First-principles data

| Compound | Space group | System | experiment | Theory | Result |
|---|---|---|---|---|---|
| MgHgAsBr | P3m1 | - | - | MS2 | calculated minimum direct band gap 0.267 eV |
| Ga2PAs | Pm | (010)-plane biaxial strain: -1.2% | GaP0.5As0.5 (alloy, F-43m): smallest direct gap = 2.04 eV (polycrystal, 1e+17 carriers per cm³, 300 K, electroreflectance) | HSE06@PBE | calculated minimum direct band gap 1.794 eV |
| wurtzite mercuric sulfide | - | in the CdS lattice | unstrained HgS (P3121): band gap = 2.1 eV (red form) | PBE0 | calculated minimum direct band gap 1.157 eV |
| HfZrS3Se | P3m1 | (0001)-plane biaxial strain: +1.2% | - | HSE06@PBE | calculated minimum direct band gap 2.333 eV |
| MgCdTe2 | P3m1 | +3% uniaxial strain along [11-20] | - | DFT (LDA) | calculated minimum direct band gap 1.169 eV |
| rock-salt lead(II) telluride | - | uniaxial strain ∥ [001]: +1% | unstrained PbTe (rocksalt, Fm-3m): smallest direct gap = 0.32 eV (300 K) | GW (G0W0 from PBE) | calculated minimum direct band gap 1.163 eV |
| wurtzite cadmium sulphide | - | P = 3 GPa | CdS (P63mc) at ambient pressure: band gap = 2.4 eV (bulk) | rev-vdW-DF2 | calculated minimum direct band gap 1.044 eV |
| Ge3N4 (germanium(IV) nitride) | P31c | - | - | HSE06@PBE | calculated minimum direct band gap 3.435 eV |
| wurtzite aluminium phosphide | - | - | AlP (F-43m): smallest direct gap = 3.62 eV (experimental value from Madelung's handbook) | DFT-HSE06 | calculated minimum direct band gap 3.160 eV |
| Bi4Sb2Te9 | - | 2D sheet | - | DFT-HSE06 | calculated minimum direct band gap 1.481 eV |
| zinc-blende GaAs | F-43m | - | band gap = 1.42 eV (cubic, direct) | HSE06@PBE | calculated minimum direct band gap 0.832 eV |
| Na2HfMoO6 | R3 | - | - | PBE0@PBE | calculated minimum direct band gap 4.341 eV |
| Li3AsO4 (trilithium arsenate) | Pmn21 | - | - | HSEsol | calculated minimum direct band gap 6.096 eV |
| wurtzite SiGe | P63mc | - | - | DFT-PBEsol | calculated minimum direct band gap 0.388 eV |
| CrVO4-type ferric phosphate | - | antiferromagnetic order between adjacent (001) planes | FePO4 (Pnma): ordered moment = 4.15 μB (for Fe, at 2 K, by neutron diffraction, on a powder) | DFT-HSE06 | calculated minimum direct band gap 3.269 eV; maximum site-projected spin moment 4.273 μ_B |
| MgZnO2 | R-3m | - | MgZnO2 (alloy, P63mc): band gap = 4.5 eV (film) | revPBE | calculated minimum direct band gap 3.102 eV |